DFT results

* B20 manganese monosilicide, +1% strain applied along the [001] axis: r²SCAN magnetic moment 1.03 μB per atom [experiment: unstrained MnSi (cubic B20, P213): saturation moment per atom = 0.2 μB (single crystal, SQUID magnetometry)]